formula; symmetry; case; expt.; functional; remark; result
Ga3InSb3As; No. 25; ε = +1.5% along [100], all other strain components zero; -; r2SCAN meta-GGA; -; "strain energy per atom 1.951 meV/atom; axial stress under uniaxial loading (tensile positive) 1.389 GPa"
lead metaantimonate (PbSb2O6); No. 12; in the unit cell of PbV2O6; -; DFT (PBEsol); -; "mean distance to the closest neighbouring atom 1.944 Å; ⟨dNN⟩ (Sb site, 5-fold coordination) 1.972 Å"
Ga2In3AsSb4; No. 160; -2.25% uniaxial deformation along [0001]; -; HSE06 hybrid DFT; -; "calculated smallest direct gap 0.241 eV; strain energy per atom 4.648 meV/atom; axial stress under uniaxial loading (tensile positive) -2.156 GPa"
TiTlAuAg2Te4; No. 111; -; -; r2SCAN meta-GGA; doubtful; harmonic average of the effective mass of holes over crystal directions 0.434 mₑ
tetragonal BaO2; I4/mmm; -4.5% biaxial strain in the (110) plane; unstrained BaO2 (I4/mmm): volume = 16.33 Å³/atom (diffraction); HSE06 hybrid DFT; -; V/N 15.6 Å3/atom
VTl2F6; No. 225; +0.8% uniaxial deformation along [111]; -; r2SCAN meta-GGA; "doubtful: the cells may be in different spin or electronic states, so their differences needn't come from the stated change; without LO-TO splitting"; ω_max(Γ) 594 cm⁻¹
GaHf2C; No. 194; -; -; r2SCAN meta-GGA; -; V/N 16.2 Å3/atom
Pt3Ir3Nb2; No. 69; -; -; HSE06 hybrid DFT; -; "electronic DOS in a window of about ±0.4 eV centered on the Fermi energy 0.388 states/eV per atom; G_VRH 163.7 GPa; Young's modulus E in the Hill approximation 419.1 GPa; highest Gamma-point phonon wavenumber of the calculated cell 201.1 cm⁻¹; ΔE_mix vs. Pm-3m NbIr3 and Pm-3m NbPt3 -0.472 meV/atom; isotropic Poisson ratio (VRH) 0.281"
β-tellurium trioxide; -; -; -; HSE06 hybrid DFT; -; calculated smallest direct gap 2.948 eV
AlGa4ScP6; No. 156; -; -; OFR2; -; V/N 20.9 Å3/atom
SnRhV; No. 216; in the unit cell of TaRhSn; -; DFT (PBEsol); without LO-TO splitting; ω_max(Γ) 199 cm⁻¹
WRh3; P63/mmc; -; -; BEEF-vdW; -; ΔEf -0.26 eV/atom
MgAl2TiO6; R3; -3.6% uniaxial strain along [0001]; -; TASK; -; calculated bandgap energy 4.26 eV
delafossite PdCoO2; R-3m; at 10 GPa; PdCoO2 (R-3m) at ambient pressure: plasma energy = 0.285 eV (single crystal, along c, 295 K, polarized reflectance); r2SCAN meta-GGA; doubtful: two programs disagree under PBEsol; "ħω_p,c 0.237 eV; ρλ product along [001] 6306 10⁻¹⁶ Ω m²"
ZnCuSr2N; No. 123; -; -; DFT-LDA; -; ΔEf -0.41 eV/atom
Li2NaSb; No. 160; -; -; TASK; -; electron effective mass m* 0.26 mₑ
TiHfSe2Te2; No. 10; ε = +2% along [010], all other strain components zero; -; rVV10; -; "electronic DOS in a window of about ±0.2 eV centered on the Fermi energy 0.307 states/eV per atom; strain energy per atom 2.220 meV/atom; axial stress under uniaxial loading (tensile positive) 1.372 GPa"
SrCaMgTeO6; Cm; -; -; SevenNet-0+D3(BJ) (machine-learned potential); -; "G_VRH 55.24 GPa; Young's modulus E in the Hill approximation 145.3 GPa; highest Gamma-point phonon wavenumber of the calculated cell 755.1 cm⁻¹; isotropic Poisson ratio (VRH) 0.315; polycrystalline longitudinal sound velocity 6.328 km s⁻¹; polycrystalline transverse sound velocity 3.290 km s⁻¹"
calcium orthostannate (Ca2SnO4); No. 55; -; volume = 13.02 Å³/atom (diffraction); r2SCAN+D3(BJ); -; V/N 12.9 Å3/atom
GaCu2Mn; No. 225; -; -; DFT (PBEsol); -; softest optical mode frequency at q = 0 (negative if unstable) 155.2 cm⁻¹
potassium hydrosulfide (KHS); No. 11; -2.4% isotropic strain within the (001) plane; -; HSE06+BSE; -; n at 589 nm including e–h interaction 1.956
Au2IrAg3; No. 123; -; -; BEEF-vdW; -; V/N 17.7 Å3/atom
Ge13C; No. 119; under biaxial strain of +2% in the (001) plane, other dimensions fixed; -; PET-OMAD-S (machine-learned potential); -; softest optical mode frequency at q = 0 (negative if unstable) 46.71 cm⁻¹
PtN2O2; No. 166; -; -; HSE06+D3; -; V/N 13.8 Å3/atom
MoW2S5Te; No. 8; -; -; B3LYP+SOC; -; calculated bandgap energy 1.87 eV
hcp cadmium; -; at 1.5 GPa; -; r2SCAN meta-GGA; -; "electronic DOS in a window of about ±0.2 eV centered on the Fermi energy 0.200 states/eV per atom; avg. Fermi velocity vF 15.15 10⁵ m/s; Drude plasma energy ħω_p averaged over directions 8.080 eV; bare in-plane plasma frequency ωp,ab 7.914 eV; ħω_p,c 8.403 eV; orientation-averaged ρλ product 12.19 10⁻¹⁶ Ω m²"
BiRh2Mn2Sb; No. 115; -; -; AM05; -; "electronic DOS in a window of about ±0.4 eV centered on the Fermi energy 0.700 states/eV per atom; spin polarisation in the vicinity of the Fermi level 6.33 %; maximum spin magnetic moment on a single atom 3.702 μB"
Ba3Br5Cl; Amm2; -; -; DFT (PBEsol); -; ΔEf -2.42 eV/atom
Ag2RbCs3P2; No. 6; -; -; SevenNet-l3i5 (machine-learned potential); without LO-TO splitting; ω_max(Γ) 283 cm⁻¹
Cd3PtBa; No. 107; in the unit cell of BaPtIn3; -; DFT (PBEsol); without LO-TO splitting; ω_max(Γ) 151 cm⁻¹
InIr2Sc; No. 123; -; -; TPSS; -; ΔEf -0.65 eV/atom
Hf6MoW2Pd3; Cmmm; -; -; SevenNet-l3i5 (machine-learned potential); -; "polycrystalline transverse sound velocity 1.412 km s⁻¹; elastic Debye temperature θD 180.8 K"